First-principles data

rhombohedral elemental bismuth, under uniaxial strain of +3% in the [1-100] direction; PBEsol (remark: doubtful: the cells may differ in a second way, such as a distortion that only some of them made, so their differences needn't come from the stated change); average volume per atom 34.1 Å³/atom; vs observed: unstrained Bi (R-3m): volume 34.99 Å³/atom (4 K, diffraction)